Computed values

- YScSb2O8 (space group I-4m2, #119): HSE06 hybrid DFT mass per unit volume 5.074 g/cm^3, mean nearest-neighbour (NN) spacing 1.920 Å, length of lattice vector a 7.045 Å, c-axis length 6.665 Å, average bond length from Sb to its 4 closest atoms 1.862 Å
- Nb3B4 (space group Immm, #71): r2SCAN meta-GGA mass per unit volume 7.304 g/cm^3, mean nearest-neighbour (NN) spacing 2.071 Å, length of lattice vector a 3.145 Å, cell length b 3.303 Å, c-axis length 14.09 Å, Nb-site bond distance averaged over the first neighbor shell 2.439 Å; vs experimental value: density = 7.32 g/cm³ (X-ray), a = 3.137, b = 3.305, c = 14.82 Å (diffraction, on the paper's own axes)
- SrIrAs (space group P6_3/mmc, #194): r2SCAN meta-GGA mass per unit volume 8.452 g/cm^3, mean nearest-neighbour (NN) spacing 2.717 Å, length of lattice vector a 4.166 Å, c-axis length 9.275 Å, average of the 3 shortest interatomic distances from the Ir site 2.405 Å
- NbMoGe2Si2 (space group Amm2): r2SCAN meta-GGA mass per unit volume 7.294 g/cm^3, mean nearest-neighbour (NN) spacing 2.679 Å, length of lattice vector a 4.663 Å, cell length b 4.669 Å, c-axis length 8.162 Å, average of the 10 shortest interatomic distances from the Nb site 2.701 Å
- Hf3TeSe5 (space group P31m, #157): r²SCAN+D3(BJ) mass per unit volume 7.388 g/cm^3, mean nearest-neighbour (NN) spacing 2.684 Å, length of lattice vector a 6.561 Å, c-axis length 6.378 Å, average of the 6 shortest interatomic distances from the Hf site 2.704 Å
- Ge2Zn3O5 (space group Cm, #8): HSE06 hybrid DFT mass per unit volume 4.953 g/cm^3, mean nearest-neighbour (NN) spacing 1.893 Å, length of lattice vector a 12.51 Å, cell length b 3.162 Å, c-axis length 9.116 Å, angle between the a and c axes of the conventional cell 128.4 °
- BaGaInS4 (space group P4/nbm, #125): r2SCAN meta-GGA mass per unit volume 3.968 g/cm^3, mean nearest-neighbour (NN) spacing 2.487 Å, length of lattice vector a 7.775 Å, c-axis length 6.231 Å, average of the 8 shortest interatomic distances from the Ba site 3.347 Å
- NbB (space group Pnma, #62): r2SCAN meta-GGA mass per unit volume 7.536 g/cm^3, mean nearest-neighbour (NN) spacing 2.146 Å, length of lattice vector a 6.146 Å, cell length b 3.172 Å, c-axis length 4.688 Å, average of the 7 shortest interatomic distances from the Nb site 2.438 Å; vs experimental value: NbB (δ, CrB type, Cmcm): density = 7570 kg/m³
- hcp Au (space group P63/mmc), -1% uniaxial strain along [11-20]: r2SCAN meta-GGA mass per unit volume 18.68 g/cm^3, mean nearest-neighbour (NN) spacing 2.857 Å, d_min(Au–first shell) 2.857 Å, maximum distance from Au to its first-shell neighbors 2.955 Å; vs experimental value: unstrained Au (fc cubic, Fm-3m): density = 19.3 g/cm³ (293 K)
- kesterite Cu2ZnGeS4 (space group I-4): r2SCAN meta-GGA mass per unit volume 4.406 g/cm^3, mean nearest-neighbour (NN) spacing 2.274 Å, length of lattice vector a 5.307 Å, c-axis length 10.53 Å, average of the 4 shortest interatomic distances from the Ge site 2.255 Å; vs experimental value: a = 5.342, c = 10.51 Å (X-ray diffraction); Cu2ZnGeS4 (orthorhombic wurtz-stannite, Pmn21): density = 4.35 g/cm³ (calculated from X-ray cell)
- VNi6Sn (space group P4/mmm): r2SCAN meta-GGA mass per unit volume 9.252 g/cm^3, mean nearest-neighbour (NN) spacing 2.479 Å, length of lattice vector a 3.614 Å, c-axis length 7.172 Å, average of the 12 shortest interatomic distances from the V site 2.488 Å
- BaSr2Zn3O6 (space group C2): r2SCAN meta-GGA mass per unit volume 5.330 g/cm^3, mean nearest-neighbour (NN) spacing 2.070 Å, length of lattice vector a 10.03 Å, cell length b 5.708 Å, c-axis length 6.586 Å, angle between the a and c axes of the conventional cell 91.11 °
- LiAgTeBr6 (space group R3): HSE06+D3 mass per unit volume 4.500 g/cm^3, mean nearest-neighbour (NN) spacing 2.727 Å, length of lattice vector a 6.924 Å, c-axis length 19.25 Å, average bond length from Ag to its 6 closest atoms 2.891 Å, average bond length from Li to its 6 closest atoms 2.759 Å
- CoPd3Ni4 (space group P4/mmm, #123): DFT (PBEsol) mass per unit volume 10.53 g/cm^3, mean nearest-neighbour (NN) spacing 2.531 Å, length of lattice vector a 2.616 Å, c-axis length 14.13 Å, average of the 12 shortest interatomic distances from the Pd site 2.607 Å
- CaIn2PbI6 (space group R3, #146): r2SCAN meta-GGA mass per unit volume 4.553 g/cm^3, mean nearest-neighbour (NN) spacing 3.215 Å, length of lattice vector a 8.503 Å, c-axis length 21.64 Å, average bond length from I to its 4 closest atoms 3.350 Å
- SrAg2GaSi (space group I4mm, #107): r2SCAN meta-GGA mass per unit volume 6.355 g/cm^3, mean nearest-neighbour (NN) spacing 2.686 Å, length of lattice vector a 4.492 Å, c-axis length 10.39 Å, average of the 5 shortest interatomic distances from the Si site 2.558 Å
- HgMg4Se2Te3 (space group R3m, #160): r2SCAN meta-GGA mass per unit volume 4.476 g/cm^3, mean nearest-neighbour (NN) spacing 2.699 Å, length of lattice vector a 4.448 Å, c-axis length 54.47 Å, average of the 4 shortest interatomic distances from the Mg site 2.718 Å
- In2AlAs2P (space group Cm, #8): r2SCAN meta-GGA mass per unit volume 4.741 g/cm^3, mean nearest-neighbour (NN) spacing 2.465 Å, length of lattice vector a 13.78 Å, cell length b 4.167 Å, c-axis length 5.894 Å, angle between the a and c axes of the conventional cell 115.2 °
- Ta2ZrMoP4 (space group P3m1, #156): r2SCAN meta-GGA mass per unit volume 8.670 g/cm^3, mean nearest-neighbour (NN) spacing 2.517 Å, length of lattice vector a 3.335 Å, c-axis length 13.38 Å, average of the 6 shortest interatomic distances from the Zr site 2.673 Å
- Nb2InC (space group R3m, #160): r2SCAN meta-GGA mass per unit volume 8.229 g/cm^3, mean nearest-neighbour (NN) spacing 2.400 Å, length of lattice vector a 3.164 Å, c-axis length 21.83 Å, average of the 13 shortest interatomic distances from the In site 3.145 Å; vs experimental value: Nb2InC (P63/mmc): density = 8.3 g/cm³ (theoretical density from lattice parameters)
- K2TeBr6 (space group I4/m, #87): HSE06 hybrid DFT mass per unit volume 3.544 g/cm^3, mean nearest-neighbour (NN) spacing 2.872 Å, length of lattice vector a 7.585 Å, c-axis length 11.16 Å, average of the 12 shortest interatomic distances from the K site 3.862 Å
- MoAg2 (space group R-3m, #166): r2SCAN meta-GGA mass per unit volume 10.44 g/cm^3, mean nearest-neighbour (NN) spacing 2.784 Å, length of lattice vector a 2.784 Å, c-axis length 22.15 Å, average of the 12 shortest interatomic distances from the Ag site 2.863 Å
- AcCuSO6 (space group P312, #149): HSE06 hybrid DFT mass per unit volume 6.411 g/cm^3, mean nearest-neighbour (NN) spacing 1.786 Å, length of lattice vector a 4.894 Å, c-axis length 5.228 Å, average of the 6 shortest interatomic distances from the S site 1.659 Å
- Li3N (space group Pm-3m, #221), uniaxially strained by +1% along [001]: r2SCAN meta-GGA mass per unit volume 0.991 g/cm^3, mean nearest-neighbour (NN) spacing 1.938 Å, d_min(N–first shell) 1.933 Å, maximum distance from N to its first-shell neighbors 1.952 Å, average lateral strain 0.021 %; vs experimental value: unstrained Li3N (phase not stated): density = 1.27 g/cm³ (hexagonal)
- NaTlO (space group R-3m, #166): HSE06+D3 mass per unit volume 7.269 g/cm^3, mean nearest-neighbour (NN) spacing 2.372 Å, length of lattice vector a 3.675 Å, c-axis length 28.52 Å, average of the 4 shortest interatomic distances from the Na site 2.308 Å
- AgNi4Sn (space group F-43m): DFT (PBEsol) mass per unit volume 9.859 g/cm^3, mean nearest-neighbour (NN) spacing 2.531 Å, length of lattice vector a 6.774 Å, average of the 6 shortest interatomic distances from the Ni site 2.395 Å
- Y2Zr4Pt5Rh (space group I4/mmm, #139): DFT (PBEsol) mass per unit volume 11.82 g/cm^3, mean nearest-neighbour (NN) spacing 2.843 Å, length of lattice vector a 4.719 Å, c-axis length 20.46 Å, average bond length from Rh to its 13 closest atoms 3.012 Å, average bond length from Pt to its 13 closest atoms 3.063 Å
- SrCoO6I (space group P312, #149): HSE06 hybrid DFT mass per unit volume 5.195 g/cm^3, mean nearest-neighbour (NN) spacing 1.951 Å, length of lattice vector a 4.999 Å, c-axis length 5.456 Å, average of the 6 shortest interatomic distances from the Co site 1.905 Å
- LaFeF6 (space group Fm-3m), -0.8% biaxial strain in the (110) plane: HSE06 hybrid DFT mass per unit volume 3.328 g/cm^3, mean nearest-neighbour (NN) spacing 1.978 Å, d_min(Fe–first shell) 1.923 Å, maximum distance from Fe to its first-shell neighbors 1.936 Å, out-of-plane strain normal to (110) 0.789 %
- PbCdSSe (space group R3m): r2SCAN meta-GGA mass per unit volume 7.249 g/cm^3, mean nearest-neighbour (NN) spacing 2.847 Å, length of lattice vector a 4.111 Å, c-axis length 20.22 Å, average of the 6 shortest interatomic distances from the Cd site 2.815 Å
- NbRuMo4 (space group Cmm2, #35): r2SCAN meta-GGA mass per unit volume 10.16 g/cm^3, mean nearest-neighbour (NN) spacing 2.697 Å, length of lattice vector a 3.185 Å, cell length b 4.438 Å, c-axis length 13.36 Å, average of the 8 shortest interatomic distances from the Ru site 2.700 Å
- Cu5Al (space group Cmmm, #65): r2SCAN meta-GGA mass per unit volume 8.045 g/cm^3, mean nearest-neighbour (NN) spacing 2.540 Å, length of lattice vector a 3.626 Å, cell length b 10.78 Å, c-axis length 3.639 Å, average of the 12 shortest interatomic distances from the Cu site 2.559 Å